Computed values

HSE run on NiFe (space group #131), relaxed from Pmmm finished: magnetic moment = 1.9 μB/atom; vs lab value: Fe0.5Ni0.5 (alloy, Fm-3m): saturation moment per atom = 1.65 μB (magnetisation)
WC run on Ni₃Ag (space group #25) finished: magnetic moment = 0.4 μB/atom
GGA-PBEsol run on Cu₂MnGeS₄ (space group #121), -1% isotropic strain within the (001) plane finished: magnetic moment = 0.6 μB/atom
GGA-PBEsol run on RuFe₃Cd₄ (space group #123) finished: magnetic moment = 1.0 μB/atom